CaCu2S2 (P-3m1) by r2SCAN => volume 17.1 Å³/atom
perovskite-type YRh3B by r2SCAN => volume 14.6 Å³/atom; vs experiment: volume = 14.44 Å³/atom (diffraction)
La2GeCl2 (No. 12) by r2SCAN+rVV10 => volume 29.0 Å³/atom
BaCu2Ga (No. 166) by r2SCAN => volume 22.5 Å³/atom
KBC4N4 (No. 88) by r2SCAN => volume 17.3 Å³/atom
beta-TeO2 by r2SCAN => volume 15.9 Å³/atom; vs experiment: volume = 15.36 Å³/atom (diffraction)
Cs2GeSbAs (No. 55) by r2SCAN+rVV10 => volume 39.8 Å³/atom
Pa3Ir (I-42m) by r2SCAN => volume 23.0 Å³/atom
Ta2ReS6 (No. 8) by rev-vdW-DF2 => volume 18.5 Å³/atom
MoRe2B2 (No. 127) by r2SCAN => volume 11.1 Å³/atom
ZrS (No. 129) by r2SCAN => volume 18.0 Å³/atom; vs experiment: volume = 19.88 Å³/atom (diffraction)
LiN (No. 47) by r2SCAN => volume 11.1 Å³/atom
KPH2S4 (P21) by r2SCAN+rVV10 => volume 22.4 Å³/atom
Au4Sn5 (No. 87) by PBEsol => volume 24.7 Å³/atom
α-KHF2 (I4/mcm) by r2SCAN+rVV10 => volume 12.9 Å³/atom; vs experiment: volume = 13.68 Å³/atom (diffraction)
LaGa2 (P6/mmm) by r2SCAN => volume 23.9 Å³/atom; vs experiment: volume = 23.79 Å³/atom (diffraction)